We ran r2SCAN meta-GGA on orthorhombic CuPtRhZr (Pmmm) and found that its ΔHf is -0.80 eV atom⁻¹.
We ran r2SCAN+rVV10 on orthorhombic NbAsPCl13 (Cmc21) and found that its ΔHf is -1.16 eV atom⁻¹.
We ran r2SCAN meta-GGA on FeNiPt2 (P4/mmm) and found that its ΔHf is -0.23 eV atom⁻¹.
We ran r2SCAN meta-GGA on tetragonal CuLaSi3 (I4mm) and found that its ΔHf is -0.42 eV atom⁻¹.
We ran r2SCAN+U on monoclinic Mn2NbO7P (Cm) and found that its ΔHf is -2.58 eV atom⁻¹.
We ran r2SCAN meta-GGA on monoclinic PuBeBaN3 (P21/m) and found that its ΔHf is -1.14 eV atom⁻¹.
When tetragonal Sn4ZnAu3Ca2 (P-4m2) is calculated with r2SCAN meta-GGA, the ΔHf is -0.47 eV atom⁻¹.
When Ba6As2ON (P21/c) is calculated with r2SCAN+rVV10, the ΔHf is -1.41 eV atom⁻¹.
When orthorhombic Al5Mn2NaO12 (Pbam) is calculated with r2SCAN+U, the ΔHf is -2.85 eV atom⁻¹.
When tetragonal Ga2TiHf (I41md) is calculated with r2SCAN meta-GGA, the ΔHf is -0.52 eV atom⁻¹.
We ran r2SCAN meta-GGA on monoclinic Pu3NpK4O12 (C2/m) and found that its ΔHf is -2.86 eV atom⁻¹.
When orthorhombic CrGdCsS3 (Cmcm) is calculated with r2SCAN+rVV10, the ΔHf is -1.67 eV atom⁻¹.
When hexagonal Au5Sb (P-62m) is calculated with r2SCAN meta-GGA, the ΔHf is 0.07 eV atom⁻¹.
When CaLaRhGe2 (C2/m) is calculated with r2SCAN meta-GGA, the ΔHf is -0.87 eV atom⁻¹.
We ran r2SCAN+rVV10 on monoclinic TlH2Br3 (C2/c) and found that its ΔHf is -0.48 eV atom⁻¹.
When PtTe2 (P-3m1) is measured, the formation enthalpy is -0.28 eV/atom (powder, 298.15 K, calorimetry). When rhombohedral platinum ditelluride (PtTe2) (R-3m) is calculated with r2SCAN+rVV10, the ΔHf is -0.40 eV atom⁻¹.
We ran r2SCAN+U on monoclinic iron orthoniobate (P2/c) and found that its ΔHf is -2.48 eV atom⁻¹.
We ran r2SCAN meta-GGA on HoP5O14 (C2/c) and found that its ΔHf is -2.55 eV atom⁻¹.
When monoclinic C8H18N3S3V (P21) is calculated with r2SCAN+rVV10, the ΔHf is -0.17 eV atom⁻¹.
We ran r2SCAN meta-GGA on Ta3CSb (Cmcm) and found that its ΔHf is -0.31 eV atom⁻¹.
We ran r2SCAN meta-GGA on orthorhombic SnDyGe (Cmcm) and found that its ΔHf is -0.69 eV atom⁻¹.
When monoclinic Dy4B4O11F2 (C2/c) is calculated with r2SCAN meta-GGA, the ΔHf is -3.45 eV atom⁻¹.
We ran r2SCAN+rVV10 on monoclinic C8H12N12 (P21/c) and found that its ΔHf is 0.18 eV atom⁻¹.
When La2Ni15In2 (R-3m) is calculated with r2SCAN meta-GGA, the ΔHf is -0.11 eV atom⁻¹.